B2 MnPd (Pm-3m), Sb substituting for Mn, 1 in 16 / DFT-LDA / DOS near E<sub>F</sub> (about ±0.4 eV): 0.685 states/eV per atom / degree of spin polarisation around E<sub>F</sub>: -1.48 % / net magnetic moment of the simulation cell (spin only): 3.361 Bohr magnetons / maximum local spin moment: 3.658 Bohr magnetons
cubic MgScCu<sub>4</sub> (F-43m, No. 216) / PET-MAD-S 1.6 (machine-learned potential) / isotropic shear modulus μ (Hill approximation): 44.04 GPa / Hill-averaged Young's modulus: 113.9 GPa / elastic stiffness constant C<sub>11</sub>: 134.5 GPa / elastic stiffness constant C<sub>12</sub>: 70.75 GPa / elastic stiffness constant C<sub>44</sub>: 54.70 GPa / polycrystalline Poisson's ratio ν (Hill average): 0.294
monoclinic ordered Zr<sub>0.5</sub>Ti<sub>0.5</sub>Sb (P2<sub>1</sub>, No. 4) / DFT (r2SCAN) / length of lattice vector a: 5.542 Å / cell length b: 5.553 Å / length of lattice vector c: 5.545 Å / ρ<sub>calc</sub>: 7.446 g/cm^3 / mean NN distance: 2.862 Å / ∠(a, c) of the conventional cell: 90.34 °
orthorhombic Mn<sub>2</sub>Co<sub>3</sub>Al (Cmmm, No. 65), (010) face, 11.9 Å film / r²SCAN+rVV10 / magnetization M: 1.61 μB per atom
tetragonal LaRu<sub>2</sub>Si<sub>2</sub>N (I4/mmm, No. 139) / hybrid DFT (HSE06) / ΔH<sub>f</sub>: -1.06 eV/atom
trigonal U<sub>2</sub>PN<sub>2</sub> (P-3m1, No. 164) / DFT (PBEsol) / DOS near E<sub>F</sub> (about ±0.2 eV): 1.747 states/eV per atom / degree of spin polarisation around E<sub>F</sub>: 37.92 % / maximum local spin moment: 0.505 Bohr magnetons [experiment: ordered moment 1.7 μB (for U, 4 K, neutron diffraction)]
tetragonal Cr<sub>3</sub>MnGa<sub>2</sub> (P4mm, No. 99), Ge<sub>Ga</sub> (next to 6 Cr, 4 Ga and 4 Mn), 1 in 8 / DFT-LDA / DOS near E<sub>F</sub> (about ±0.4 eV): 0.820 states/eV per atom
rhombohedral Pt<sub>3</sub>Ni<sub>5</sub> (R3m, No. 160) / DFT (r2SCAN) (remark: doubtful: it includes the strain energy of another functional's geometry) / ΔH<sub>f</sub>: 0.00 eV/atom
tetragonal MoGeO<sub>4</sub> (I4<sub>1</sub>md, No. 109), neutral Ge<sub>Mo</sub>, 24-atom cell, from the pure elements / r²SCAN+rVV10 (remark: doubtful: it includes the strain energy of another functional's geometry) / ΔE<sub>f</sub>: 1.01 eV
ThCr2Si2-type BaRh2As2 (I4/mmm) / DFT (PBEsol) / ΔH<sub>f</sub>: -0.84 eV/atom
Ti3SiN2 (P63/mmc), Al substituting for Si, 1 in 8 / PET-OMAD-S (machine-learned potential) / energy of substitution: 0.38 eV
tetragonal Hf<sub>3</sub>Ta<sub>3</sub>NbC<sub>7</sub> (I4mm, No. 107) / BEEF-vdW / ΔH<sub>f</sub>: -0.80 eV/atom
rhombohedral MgPSe<sub>3</sub> (R-3, No. 148), 2D sheet, 2 layers / HSE06+D3 / mean NN distance: 2.295 Å / height difference Δz between the highest and lowest atoms: 10.34 Å / average interlayer distance d: 6.919 Å
trigonal Y<sub>2</sub>SSeH<sub>2</sub> (P-3m1, No. 164), (11-20) face, 3.8 Å film / DFT (PBEsol) / surface energy σ: 0.91 J/m^2
orthorhombic Sr<sub>5</sub>Pb<sub>3</sub>F (Fmmm, No. 69), O<sub>F</sub>, 1 in 4 / DFT (PBEsol) / DOS near E<sub>F</sub> (about ±0.4 eV): 0.612 states/eV per atom
orthorhombic Sr<sub>2</sub>LaNbN<sub>4</sub> (Pmn2<sub>1</sub>, No. 31), neutral Sr<sub>i</sub>, 32-atom cell, from the pure elements / DFT (r2SCAN) (remark: doubtful) / ΔE<sub>f</sub>: 3.34 eV
trigonal InSiTe<sub>3</sub> (P-31m, No. 162), Mg<sub>In</sub>, 16.7% Mg / HLE17 / calculated largest energy gap near the Fermi level: 0.859 eV / calculated energy gap between occupied and unoccupied states: 0.000 eV
orthorhombic Zn<sub>8</sub>N<sub>4</sub>HF<sub>3</sub> (C222, No. 21) / MS1 / calculated band gap: 1.39 eV
Sb2Se2Te (R3m), Be substituting for Sb (next to 3 Se and 3 Te), 7.14% Be / hybrid DFT (HSE06) / calculated largest energy gap near the Fermi level: 0.578 eV / calculated energy gap between occupied and unoccupied states: 0.000 eV
rhombohedral Sc<sub>3</sub>RhPt<sub>3</sub> (R-3, No. 148), Zr<sub>Sc</sub>, 8.33% Zr / hybrid DFT (HSE06) / DOS near E<sub>F</sub> (about ±0.4 eV): 0.393 states/eV per atom
NiRhF6 (R-3), (10-10) surface, 4.3 Å film / DFT-LDA / DOS near E<sub>F</sub> (about ±0.2 eV): 0.687 states/eV per atom / degree of spin polarisation around E<sub>F</sub>: -82.66 % / maximum local spin moment: 1.811 Bohr magnetons
orthorhombic Co<sub>2</sub>NiAgAl<sub>4</sub> (Cmmm, No. 65), (100) face, 6.0 Å film / DFT (PBEsol) / surface energy σ: 1.95 J/m^2
Y2Ta2C3 (C2/m), (001) surface, 5.4 Å film / DFT (PBEsol) / calculated band gap: 0.00 eV
triclinic LuWO<sub>4</sub>Cl (P-1, No. 2), neutral V<sub>W</sub>, 28-atom cell, from the pure elements / vdW-DF (remark: doubtful: it includes the strain energy of another functional's geometry) / ΔE<sub>f</sub>: 12.56 eV
YPd3AuB (P-31m), neutral B interstitial, 36-atom cell / DFT (r2SCAN) / DOS near E<sub>F</sub> (about ±0.4 eV): 0.378 states/eV per atom
orthorhombic Ga<sub>4</sub>As<sub>3</sub>Bi (Amm2, No. 38), Ge<sub>As</sub> (site 1 of 2), 16.7% Ge / r²SCAN+D3(BJ) / calculated energy gap between occupied and unoccupied states: 0.000 eV
trigonal ordered GaTe<sub>0.625</sub>S<sub>0.375</sub> (P3m1, No. 156), Se<sub>S</sub> (site 2 of 3), 1 in 9 / DFT-LDA (remark: doubtful: it includes the strain energy of another functional's geometry) / energy of substitution: 0.15 eV
rhombohedral KBiTe<sub>2</sub> (R-3m, No. 166), (10-10) face, 5.2 Å film / DFT (PBEsol) / E<sub>vac</sub> − E<sub>F</sub>: 4.68 eV
ThOPo (P4/nmm), As substituting for Po, 1 in 8 / DFT (PBEsol) / length of lattice vector a: 4.099 Å / length of lattice vector c: 7.865 Å / average nearest-neighbor distance at the 8-coordinate dopant site: 3.158 Å / relative change in mean atomic volume: -7.830 %
cubic TiV<sub>3</sub>N<sub>4</sub> (Pm-3m, No. 221) / DFT (r2SCAN) / volume: 8.9 A^3/atom
hexagonal La<sub>4</sub>MnOS<sub>6</sub> (P6<sub>3</sub>mc, No. 186) / r²SCAN+rVV10 (remark: not the ground state) / maximum local spin moment: 4.393 Bohr magnetons
monoclinic MgZn<sub>5</sub>O<sub>6</sub> (C2/m, No. 12), neutral Mg<sub>Zn</sub> (site 3 of 3), 36-atom cell, from the pure elements / rev-vdW-DF2 (remark: doubtful: it includes the strain energy of another functional's geometry) / ΔE<sub>f</sub>: -3.06 eV